Computed values

* BaMg2AuZn (I4mm): DFT-PBEsol DOS near E<sub>F</sub> (about ±0.4 eV) 0.648 states/eV per atom
* K<sub>2</sub>BrCl (#123), 1/1 superlattice: PET-OMat-S (machine-learned potential) volume per atom 35.3 Å³/atom
* Cd<sub>2</sub>Mg<sub>4</sub>S<sub>2</sub>Te<sub>3</sub>Se (#8): PET-OMAD-S (machine-learned potential) polycrystalline shear modulus in the Voigt-Reuss-Hill approximation 13.48 GPa, modulus of elasticity (Hill average) 36.62 GPa, largest normal-mode wavenumber at the simulation cell's Brillouin-zone center 348.8 cm⁻¹, Voigt-Reuss-Hill Poisson ratio ν<sub>VRH</sub> 0.359, v<sub>L</sub> (polycrystal) 3.867 km s⁻¹, aggregate shear-wave velocity V<sub>S</sub> 1.815 km s⁻¹
* intermetallic LaPtAuZn<sub>2</sub> (#129): DFT-r2SCAN DOS near E<sub>F</sub> (about ±0.4 eV) 0.554 states/eV per atom
* NiAs-type SnCu: DFT-PBEsol calculated E<sub>g</sub> 0.00 eV
* YSi3 (Cmcm): DFT-HSE06 volume per atom 18.8 Å³/atom
* HfNbCSe (#187): DFT-r2SCAN calculated E<sub>g</sub> 0.00 eV
* Fe2B (I4/mcm): DFT-PBEsol DOS near E<sub>F</sub> (about ±0.4 eV) 0.880 states/eV per atom, spin polarization near E<sub>F</sub> -5.66 %, maximum local spin moment 1.675 Bohr magnetons [experiment: ordered moment = 1.9 μB (tetragonal CuAl2-type, for Fe)]
* In<sub>3</sub>Ga<sub>3</sub>P<sub>4</sub>As<sub>2</sub> (#21), 1/1 superlattice: DFT-PBEsol formation energy from the elements -0.26 eV per atom
* manganese chromium sulfide (MnCrS<sub>4</sub>) (#187), 1/1 superlattice: rev-vdW-DF2 formation energy from the elements -0.73 eV per atom
* Rb2K2AgAuP2 (C2), 1 + 1 superlattice: TASK calculated E<sub>g</sub> 1.89 eV
* calcium cadmium oxide (CaCdO<sub>2</sub>) (#123), 3/3 superlattice: SevenNet-0 (machine-learned potential) volume per atom 13.9 Å³/atom
* Y<sub>2</sub>Si<sub>3</sub>Ge<sub>3</sub> (#38), 1/1 superlattice: N12 volume per atom 18.4 Å³/atom
* ZrTiSi2O8 (Pmma), 2 + 2 superlattice: HSE06+BSE lowest direct exciton binding energy 0.726 eV, E<sub>opt</sub> (first bright exciton) 3.825 eV, index of refraction at 589 nm (excitons included) 2.213
* MgGeSbAs (#81), 2/2 superlattice: DFT-PBEsol formation energy from the elements -0.12 eV per atom
* Zn<sub>2</sub>STe (#122): DFT-PBEsol formation energy from the elements -0.57 eV per atom
* AlB2-type VB2 (P6/mmm): DFT (LDA) DOS near E<sub>F</sub> (about ±0.4 eV) 0.407 states/eV per atom
* MoSi2-type Au<sub>2</sub>Al: TM DOS near E<sub>F</sub> (about ±0.4 eV) 0.236 states/eV per atom
* CaLaTeSe (#99), 4/4 superlattice: DFT-PBEsol DOS near E<sub>F</sub> (about ±0.4 eV) 0.414 states/eV per atom
* intermetallic FeIr<sub>4</sub>ZnGa<sub>2</sub> (#123): vdW-DF2 magnetization M 0.52 μB/atom
* cubic CaZrO3 (Pm-3m): vdW-DF3-opt1 volume per atom 13.8 Å³/atom [experiment: volume = 12.99 Å³/atom (diffraction)]
* Hf4Fe3Ir (P4/mmm): DFT-PBEsol formation energy from the elements -0.51 eV per atom
* Mg4Ru2CuAg (P4/mmm), 3 + 3 superlattice: HSE12s calculated E<sub>g</sub> 0.00 eV
* WB2 (R-3m): DFT-HSE06 formation energy from the elements -0.35 eV per atom